How well do first-principles methods describe Zn2EuSb2 (P-3m1)?

### Lattice constant c
| source | value | notes |
|---|---|---|
| PBEsol | 7.228 Å | calculated |
| expt. | 7.612 Å | trigonal, single crystal, single-crystal X-ray diffraction |
| expt. | 7.609 Å | powder, Guinier X-ray diffraction |

### Lattice constant a
| source | value | notes |
|---|---|---|
| PBEsol | 4.486 Å | calculated |
| expt. | 4.494 Å | X-ray diffraction |
| expt. | 4.489 Å | powder, Guinier X-ray diffraction |
| expt. | 4.487 Å | trigonal, single crystal, single-crystal X-ray diffraction |

### Net moment
| source | value | notes |
|---|---|---|
| r2SCAN+rVV10 | 1.396 μB/atom | calculated |
| r2SCAN | 1.395 μB/atom | calculated |
| HSE06 | 1.398 μB/atom | calculated |
| rMS-RPBEl | 1.393 μB/atom | calculated |
| PBEsol+SOC | 1.377 μB/atom | calculated |
| PBEsol | 1.386 μB/atom | calculated |
| expt. | 1.44 μB | saturation moment per atom, trigonal CaAl2Si2-type, single crystal, in a saturating field, 2 K, SQUID magnetometry |
| expt. | 1.318 μB | saturation moment per atom, trigonal, single crystal, in a saturating field, 1.72 K, SQUID magnetisation |

### Band gap
| source | value | notes |
|---|---|---|
| HSE06 | 0.00 eV | calculated |
| PBEsol | 0.00 eV | calculated |
| PBEsol+SOC | 0.00 eV | calculated |
| r2SCAN+rVV10 | 0.00 eV | calculated |
| rMS-RPBEl | 0.00 eV | calculated |
| r2SCAN | 0.00 eV | calculated |
| expt. | 0.45 eV | 295 K |